Calculated properties

| crystal | space group | case | measured | method | remark | result |
|---|---|---|---|---|---|---|
| MnPd | P-6m2, no. 187 | - | MnPd (CuAuI type, P4/mmm): ordered moment = 4.4 μB (for Mn, 298 K, neutron diffraction) | TPSS | not the ground state | D(E_F) 0.473 states/eV per atom; spin polarization near E_F -31.50 %; maximum local spin moment 3.919 Bohr magnetons |
| TiSiC2 | P63mc, no. 186 | uniaxially strained by -3% along [0001] | - | PBE0 | - | computed energy gap 2.81 eV |
| Mo2CrN3 | R-3c, no. 167 | - | - | r2SCAN | - | D(E) averaged from about 0.4 eV below to about 0.4 eV above E_F 0.604 states/eV per atom |
| PbMnPAs | P3m1 | - | - | revTPSS | doubtful: it includes the strain energy of another functional's geometry | formation energy per atom 0.22 eV atom⁻¹ |
| Ca2Cl3Br | P-6m2, no. 187 | - | - | PET-OMAD-S+D3(BJ) (machine-learned potential) | - | lowest zone-center optical phonon frequency (negative if imaginary) 28.90 cm^-1 |
| dihafnium sulfide (Hf2S) | P63/mmc, no. 194 | - | a = 3.374, c = 11.788 Å (hexagonal), density = 11 g/cm³ (x-ray) | PBE | - | unit-cell parameter a 3.387 Å; c-axis length 11.81 Å; crystal density 11.01 g/cc; nearest-neighbor distance averaged over all atoms 2.634 Å; min. Hf–1NN distance 2.634 Å; longest Hf–neighbour distance in the first coordination sphere 2.634 Å |
| AgLi3H8N4 | I-4, no. 82 | under biaxial strain of -1.5% in the (001) plane | - | PBEsol | - | volume per atom 8.1 A^3/atom |
| Ti2NbTaSi4 | Pmmm | -1.6% biaxial strain in the (010) plane | - | PBEsol | - | computed energy gap 0.00 eV |
| MnNiBi2 | P-3m1 | - | - | SevenNet-l3i5 (machine-learned potential) | - | volume per atom 21.6 A^3/atom |
| β-tin(IV) nitride | - | uniaxially strained by -2% along [0001] | unstrained Sn3N4 (γ, spinel, Fd-3m): band gap = 1.55 eV | PBE | - | computed direct gap E_g,dir 0.196 eV |
| PbGa5P4 | R3m | - | - | SevenNet-0 (machine-learned potential) | - | Hill-averaged shear modulus G_H 14.80 GPa; Young's modulus (Voigt–Reuss–Hill average) 40.68 GPa; second-order elastic constant C11 80.25 GPa; second-order elastic constant C12 40.63 GPa; second-order elastic constant C13 39.73 GPa; second-order elastic constant C33 84.21 GPa |
| HfNb2Mo3N6 | P3m1, no. 156 | uniaxially strained by -3% along [1-100] | - | r2SCAN | - | volume per atom 10.4 A^3/atom |
| KCrSn3O8 | Cm, no. 8 | - | - | PBE+U | - | computed band gap on the k-point mesh, which may exceed the true gap (0 if below 0.1 eV) 1.48 eV |
| rock-salt gallium(III) nitride | - | - | GaN (P63mc): Poisson's ratio = 0.183 (298 K), longitudinal speed of sound = 7.799 km/s (single crystal, average of measured single-crystal elastic constants), transverse speed of sound = 4.44 km/s (from the single-crystal elastic constants), Debye temperature = 600 K (298 K) | LDA | - | Poisson's ratio ν_H in the Hill approximation 0.224; polycrystalline P-wave velocity 8.297 km s⁻¹; shear sound speed (polycrystalline) 4.951 km s⁻¹; elastic Debye temperature θ_D 775.3 K |
| ReMoO6 | P4/mmm | at 2.5 GPa | - | MS2 | - | D(E) averaged from about 0.2 eV below to about 0.2 eV above E_F 0.157 states/eV per atom |
| In2GaAlO6 | R3, no. 146 | under biaxial strain of +0.5% in the (11-20) plane | - | PBE | - | computed energy gap 2.03 eV |
| FeRu | P4/mmm, no. 123 | - | - | RPBE | doubtful | D(E) averaged from about 0.2 eV below to about 0.2 eV above E_F 1.478 states/eV per atom; mean carrier speed at the Fermi energy 4.126 10⁵ m/s |
| ZnNiSb2 | P-3m1, no. 164 | - | - | r2SCAN | - | D(E) averaged from about 0.2 eV below to about 0.2 eV above E_F 0.392 states/eV per atom; mean carrier speed at the Fermi energy 5.914 10⁵ m/s |
| MgZn2O3 | I-4m2 | +2.4% biaxial strain in the (001) plane, other dimensions held | - | PBEsol | - | nearest-neighbor distance averaged over all atoms 2.003 Å; min. Zn–1NN distance 2.003 Å; longest Zn–neighbour distance in the first coordination sphere 2.007 Å |
| WMoO6 | P4cc, no. 103 | (001) biaxial strain, ε_∥ = +1%, ε_⊥ = 0 | - | SevenNet-0 (machine-learned potential) | doubtful | strain energy 0.967 meV per atom; average of the two in-plane principal stresses (tension taken as positive) 1.898 GPa |
| CoPd | R-3m, no. 166 | - | CoPd (Fm-3m): saturation moment per atom = 1.16 μB (extrapolated to 0 K and infinite field, magnetic induction) | PBE | - | net spin moment 1.05 μB per atom |
| magnesium dichloride (MgCl2) | P42/mnm, no. 136 | under biaxial strain of +1% in the (001) plane | - | PBEsol+D3 | - | hole effective mass (harmonic mean over directions) 1.431 mₑ; strain energy 0.855 meV per atom; average of the two in-plane principal stresses (tension taken as positive) 0.723 GPa |
| MgZn2HgSe4 | Pmm2, no. 25 | (001) biaxial strain, ε_∥ = +1%, ε_⊥ = 0 | - | MACE-MPA-0 (machine-learned potential) | without LO-TO splitting | highest-frequency Γ mode without LO–TO splitting 271 cm^-1 |
| Ga6TeSe2S3 | - | free-standing 2D crystal | - | r²SCAN+D3(BJ) | doubtful | ionization potential 6.29 eV |